DFT results

At the HSE06@PBE level, monoclinic Se2 Si1 (space group C2) shows a calculated E_gap of 2.32 eV. As measured, Se2 Si1 (phase not stated) has a band gap of 2.4 eV.
According to DFT (LDA), ScNbO4 (space group P-4m2) has a calculated E_gap of 1.82 eV. In the lab, ScNbO4 (monoclinic wolframite-type, P2/c) shows a band gap of 4.8 eV (powder, UV-vis diffuse reflectance).
At the DFT-PBE level, hexagonal N2 S2 Sc2 Zr1 (space group P-6m2) (keeping the In2ZrN2S2 lattice) shows a calculated E_gap of 0.56 eV.
According to LDA (VWN), orthorhombic B6 Mo5 (space group Cmmm) has a calculated E_gap of 0.00 eV.
According to revPBE, tetragonal Al2 O6 Ti1 Y1 (space group P4/mmm) (keeping the LuYAl2O6 lattice) has a calculated E_gap of 0.00 eV.
According to HSE03, PtPdBr8 (space group Imm2) has a calculated E_gap of 0.00 eV.
At the PBE+D3(BJ) level, epsilon-InSe (space group P-6m2) (biaxially strained by -2% in the (0001) plane) shows a calculated E_gap of 0.69 eV. When unstrained InSe (P-6m2) is measured, the band gap is 1.31 eV (4 K, near-band-edge photoluminescence peak).
At the HSE06@PBE level, rhombohedral Li7 O6 Sb1 (space group R3) (+1.2% shear deformation between [1-100] and [11-20]) shows a calculated E_gap of 5.51 eV.